Simulation summary

RPBE gives PbCdSeTe in R3m a cell volume per atom of 31 A^3/atom. rigid-ion Morse (force field) predicts that ZrSi₂O₆ in C222 ((001) plane strained biaxially by +4.5%) has a cell volume per atom of 18 A^3/atom. As measured, unstrained ZrS (P4/nmm) has a volume of 19.88 Å³/atom (diffraction). DFT-r2SCAN gives ZrS in P4/nmm ((100) plane strained biaxially by +2%) a cell volume per atom of 18 A^3/atom. Experiment gives Ru (P63/mmc) a volume of 13.57 Å³/atom (diffraction). DFT-r2SCAN predicts that fcc Ru has a cell volume per atom of 14 A^3/atom.